Calculated properties

PBEsol run on monoclinic MgV2O6 [C2/m] finished: static dielectric constant = 12
HSE06+D3(BJ) run on trigonal Ge3Ga3Sb3Se2S [P31m] finished: E_form = -0.3 eV/atom
r2SCAN run on LuRuIrGa2 [I-4m2] finished: E_form = -0.6 eV/atom
PBEsol run on tetragonal WCuNi2 [I-4m2] finished: ΘD (elastic) = 340.8 K
TM run on orthorhombic Al3B2As5 [Imm2] finished: calculated band gap = 0.7 eV
rev-vdW-DF2 run on tetragonal Pt2Ni2GeSi [P4mm] finished: V/N = 13 Å3/atom
r2SCAN run on BeHg2ZnTe4 [R3m], +2.4% biaxial strain in the (10-10) plane finished: strain along the (10-10) plane normal = -2.096 %
HSE06 run on tetragonal V6WPt [I4/mmm] finished: frequency of the lowest Γ-point optical mode (negative values denote imaginary frequencies) = 128.4 cm⁻¹
r2SCAN run on monoclinic Y4Pb7Ge [Cm] finished: max. Γ phonon freq. (computed cell) = 155.6 cm⁻¹, enthalpy of mixing ΔH_mix from the Cmcm end members YGe2 and YPb2 = 42.09 meV per atom
HSE06 run on orthorhombic SrCa2SSe2 [Immm], (001)-plane biaxial strain: -3.6% finished: V/N = 25 Å3/atom
PET-MAD-S 1.6 (machine-learned potential) run on LaY2Ga [P4/mmm] (remark: without LO-TO splitting) finished: highest Γ-point phonon frequency = 147 cm⁻¹
r2SCAN+rVV10 run on rhombohedral Sn3TeSe5 [R3], +1.5% (0001) biaxial strain, out-of-plane dimension fixed finished: frequency of the lowest Γ-point optical mode (negative values denote imaginary frequencies) = 58.58 cm⁻¹
PBEsol run on tetragonal KNaLi2Se2 [P4mm] finished: ΘD (elastic) = 268.8 K
SCAN run on MgRu2Al3 [P4/mmm] finished: DOS near EF (about ±0.2 eV) = 0.213 states/eV per atom
r2SCAN run on cubic ZrNbAl4 [F-43m] finished: frequency of the lowest Γ-point optical mode (negative values denote imaginary frequencies) = 157.8 cm⁻¹
HSE06 run on tetragonal AuAlS2 [I-42d] finished: calculated band gap = 1.9 eV
r2SCAN run on tetragonal CaAuZn2Sn [I4mm] finished: ρ_calc = 7.542 g/cm³, mean nearest-neighbour distance = 2.759 Å, length of lattice vector a = 4.281 Å, cell parameter along the c axis = 11.69 Å, average of the 16 shortest interatomic distances from the Ca site = 3.471 Å
MACE-MPA-0 (machine-learned potential) run on tetragonal WRuNi2 [I4/mmm] finished: elastic stiffness coefficient c44 = 158.1 GPa, Poisson's ratio νH in the Hill approximation = 0.333, polycrystalline longitudinal sound velocity = 5.686 km/s, vt (polycrystal) = 2.843 km/s, ΘD (elastic) = 406.6 K
LDA run on trigonal Al3PSb2 [P3m1], using the Ga3PSb2 cell parameters finished: calculated minimum direct band gap = 0.423 eV
r2SCAN+rVV10 run on WTe3Se8 [R-3m] finished: DOS near EF (about ±0.4 eV) = 0.352 states/eV per atom
LDA run on tetragonal SrAg2Zn2 [I4/mmm] finished: DOS near EF (about ±0.2 eV) = 0.444 states/eV per atom
PET-MAD-S 1.6 (machine-learned potential) run on rhombohedral WRu3Si4 [R3], shear strain of +1.5% between the [11-20] and [1-100] directions finished: frequency of the lowest Γ-point optical mode (negative values denote imaginary frequencies) = 110.2 cm⁻¹
r2SCAN run on triclinic Ra3Sr3S2O4 [P-1] finished: V/N = 24 Å3/atom
TM run on cubic HfFe4Pd [F-43m], shear strain of +4.5% between the [110] and [001] directions finished: total magnetic moment per atom = 1.4 μB/atom
HISS run on kesterite Ag2ZnSiS4 finished: calculated band gap = 3.4 eV; vs observed: Ag2ZnSiS4 (Pc): optical gap = 3.28 eV (at an unstated temperature, by diffuse reflectance spectroscopy)
r2SCAN+rVV10 run on trigonal Pt3S2Se4 [P3m1] finished: V/N = 20 Å3/atom
PET-OMat-S (machine-learned potential) run on tetragonal Si3GeSn2 [I-4m2], +3% (001) biaxial strain, out-of-plane dimension fixed finished: ΔE vs. the undeformed cell = 18.06 meV per atom, half-trace of the in-plane stress tensor (compression negative) = 3.479 GPa
PET-OMAD-S (machine-learned potential) run on rhombohedral Sn5Ge2Si3 [R3m] finished: frequency of the lowest Γ-point optical mode (negative values denote imaginary frequencies) = 26.65 cm⁻¹
PBEsol run on ZnO finished: frequency of the lowest Γ-point optical mode (negative values denote imaginary frequencies) = 88.53 cm⁻¹, average lattice thermal conductivity at 300 K = 46.84 W/mK, lattice thermal conductivity κ⊥ (normal to c) at 300 K = 45.04 W/mK, c-axis component of the lattice thermal conductivity tensor at 300 K = 50.43 W/mK, mean κ_lat of the monoisotopic crystal at T = 300 K = 51.83 W/mK; vs observed: thermal conductivity = 0.54 W/(cm K), or 54 W/(m K) (wurtzite, approximate value), thermal conductivity = 60 W/(m K) (wurtzite, in the basal plane), thermal conductivity = 55 W/(m K) (along c, 295 K, time-domain thermoreflectance)
rVV10 run on Nb3S5Te [Cm] finished: E_form = -1.0 eV/atom
r2SCAN+D3(BJ) run on trigonal MoVS2Se2 [P3m1] (remark: without LO-TO splitting) finished: highest Γ-point phonon frequency = 439 cm⁻¹
LDA run on CsMgAgTe2 [I-4m2] finished: calculated minimum direct band gap = 1.737 eV